Simulation summary

GGA-PBEsol gives AlGaPSb [P3m1, No. 156] a mean atomic volume of 24.5 A^3/atom. PET-OMat-S (machine-learned potential) gives Ti$_2$GeSi$_3$ [P2/c, No. 13] (ε$_{biax}$ = +2% in the (001) plane) a mean atomic volume of 15.1 A^3/atom. GGA-PBEsol gives Zr$_2$HfO$_6$ [P-3m1, No. 164] (at 4 GPa) a mean atomic volume of 10.6 A^3/atom. PET-MAD-S 1.6 (machine-learned potential) gives Pt [Fm-3m] a mean atomic volume of 15.4 A^3/atom. In the lab, Pt (Fm-3m) shows a volume of 15.09 Å³/atom (diffraction). GGA-PBEsol predicts that Zr3CN2 [C2/m] (C2/m order with 44% unlike pairs) has a mean atomic volume of 12.1 A^3/atom. BLYP gives Al<sub>3</sub>AsBiSb [P3m1] a mean atomic volume of 30.2 A^3/atom. GGA-PBE predicts that hcp Cu has a mean atomic volume of 11.9 A^3/atom. When Cu (Fm-3m) is measured, the volume is 11.81 Å³/atom (diffraction). GGA-PBEsol gives SnSi$_2$O$_6$ [C2, No. 5] (ε$_{biax}$ = -1.2% in the (100) plane) a mean atomic volume of 13.9 A^3/atom. MACE-MPA-0+D3(BJ) (machine-learned potential) predicts that GaScN$_2$ [R-3m, No. 166] (at 12 GPa) has a mean atomic volume of 9.8 A^3/atom. WC predicts that LaCa$_2$SiP [P4mm, No. 99] has a mean atomic volume of 31.4 A^3/atom. GGA-PBEsol predicts that MnP-type NiSi [Pnma] (+1.2% biaxial strain in the (001) plane) has a mean atomic volume of 11.9 A^3/atom. In experiments on unstrained NiSi (Pnma), the volume is 12.15 Å³/atom (diffraction). PBE+D3(BJ) predicts that Mg$_2$H$_2$SiO$_5$ [Imm2, No. 44] has a mean atomic volume of 11.6 A^3/atom. MACE-MPA-0 (machine-learned potential) gives ZrHfBa$_2$O$_6$ [Fm-3m, No. 225] (at 3 GPa) a mean atomic volume of 14.9 A^3/atom. PET-OMAD-S (machine-learned potential) gives GaScInN3 [Imm2] a mean atomic volume of 11.1 A^3/atom. GGA-PBE predicts that NbPtS4 [P2/m] (at 6 GPa) has a mean atomic volume of 18.2 A^3/atom. LDA gives ZrHfTa2Si2 [Amm2] (at 6 GPa) a mean atomic volume of 16.5 A^3/atom.